Calculated properties

monoclinic MnH₂Cl₄ [C2/m, No. 12]
functional: r2SCAN+U+rVV10
electron density of states mass: 3.8 m_e
effective density of conduction states at 300 K: 1.8e+20 per cm³
distance to the next conduction band of its spin: 0.57 eV
hole mass: 1.8 m_e
hole density of states mass: 5.8 m_e
effective density of valence states at 300 K: 3.5e+20 per cm³

monoclinic Ba₂Ti₆O₁₁N₂ [C2/m, No. 12]
functional: r²SCAN
electron density of states mass: 12 m_e
effective density of conduction states at 300 K: 1.1e+21 per cm³
distance to the next conduction band: 0.01 eV
hole mass: 1.8 m_e
hole density of states mass: 1.9 m_e
effective density of valence states at 300 K: 6.7e+19 per cm³

tetragonal La₂MgPd₄Sb₃ [P-4m2, No. 115]
functional: r²SCAN
interband ε2 (0.5 eV): 62
interband ε2 (0.75 eV): 32
interband ε2 (1 eV): 24
interband ε2 (1.25 eV): 15
interband ε2 (1.5 eV): 15
interband ε2 (2 eV): 13

Nd3CoGaSe7 [P63]
functional: r²SCAN
mean Bader basin volume (Nd): 19.8 Å³
mean Bader basin volume (Co): 12.0 Å³
mean Bader basin volume (Ga): 13.4 Å³
mean Bader basin volume (Se): 30.6 Å³

hexagonal EuCuAs [P6₃/mmc, No. 194]
functional: r²SCAN
magnetisation: 1.29 T
spin polarisation at Fermi level: 97 %
expt.: saturation moment per atom 2.333 μB (hexagonal Ni2In-type, single crystal, in a saturating field, 2 K, vibrating sample magnetometry)

orthorhombic TbOsB₂ [Pnma, No. 62]
functional: r²SCAN
absorption of a small sphere in water (400 to 700 nm): 12 μm²/μm³
absorption of a small sphere in water (700 to 1350 nm): 4.6 μm²/μm³

hexagonal Li₂Ni₁₂P₇ [P-6, No. 174]
functional: r²SCAN
resistivity times mean free path along worst axis: 26.6 ×10⁻¹⁶ Ω m²

hexagonal LaAu₃Al [P6₃/mmc, No. 194]
functional: r²SCAN
plasma frequency: 4.34 eV
rms Fermi velocity: 4.52 ×10⁵ m/s
resistivity times mean free path: 13.5 ×10⁻¹⁶ Ω m²
lowest plasma frequency: 4.23 eV
highest plasma frequency: 4.55 eV
resistivity times mean free path along best axis: 12.5 ×10⁻¹⁶ Ω m²

triclinic C₂H₃AgN₃O₄Re [P-1, No. 2]
functional: r2SCAN+rVV10
mean electron effective mass: 23.00 electron masses

Ca3C3I2 [Cmcm]
functional: r²SCAN
volume: 22 Å³ per atom

orthorhombic Er₃B₅O₁₂ [Pmna, No. 53]
functional: r²SCAN
formation energy: -3.2 eV per atom

Sr4YTi5O15 [C2/m]
functional: r2SCAN+U
magnetisation: 0.036 T
spin polarisation at Fermi level: 56 %

monoclinic Tl₄Ni₇(PO₄)₆ [Cm, No. 8]
functional: HSE
sizes of the largest moments within atomic spheres (Ni): 1.74 μB

monoclinic Cu₂In₂Te₃S [C2, No. 5]
functional: r2SCAN+rVV10
elastic constant (C44): 31.4 GPa
elastic constant (C55): 20.7 GPa
elastic constant (C66): 32.3 GPa
elastic constant (C15): -8.9 GPa
elastic constant (C25): -0.2 GPa
elastic constant (C35): 8.2 GPa

Rb6HCl5 [C2/m]
functional: r2SCAN+rVV10
energy above hull: 11 meV/atom
cohesive energy: 3.09 eV/atom
density: 2.82 g/cm³

monoclinic RhAu₂Zn₈ [C2/m, No. 12]
functional: r²SCAN
colour CIELAB (L*): 87
colour CIELAB (a*): 0.00
colour CIELAB (b*): 12
colour CIELAB (C*): 12

tetragonal LiRhGa₅ [P4/mmm, No. 123]
functional: r²SCAN
plasma frequency: 5.66 eV
rms Fermi velocity: 7.55 ×10⁵ m/s
resistivity times mean free path: 12.6 ×10⁻¹⁶ Ω m²
lowest plasma frequency: 5.49 eV
highest plasma frequency: 5.99 eV
resistivity times mean free path along best axis: 11.1 ×10⁻¹⁶ Ω m²

tetragonal HoRu₄B₄ [I4₁/acd, No. 142]
functional: r²SCAN
remark: 4f levels left out
calculated band gap: 0.0 eV

C30H34Co2N4O8 [P-1]
functional: r2SCAN+rVV10
volume: 9 Å³ per atom

rhombohedral Nb₃Mo₃Si₂ [R32, No. 155]
functional: r²SCAN
permittivity at 633 nm (ε1): 8.2
permittivity at 633 nm (ε2): 31

hexagonal HfPdGa [P-62m, No. 189]
functional: r²SCAN
states at the Fermi level per eV per atom of its element (Hf 5d): 0.42
states at the Fermi level per eV per atom of its element (Pd 4d): 0.12
states at the Fermi level per eV per atom of its element (Ga 4s): 0.020
states at the Fermi level per eV per atom of its element (Ga 4p): 0.12

monoclinic K₂CrS₃ [C2/c, No. 15]
functional: r2SCAN+rVV10
magnetisation: 0.16 T

orthorhombic MnCoB₂ [Pmc2₁, No. 26]
functional: r²SCAN
width of hyperbolic range: 0.00 eV
mean interband ε2 from 800 to 2500 nm: 37

CaMgAg2 [R-3m]
functional: r²SCAN
shear modulus: 17.3 GPa
Young's modulus: 44.1 GPa
Poisson ratio: 0.28
density: 5.09 g/cm³
hydrostatic bulk modulus: 24.0 GPa
universal anisotropy index: 2.7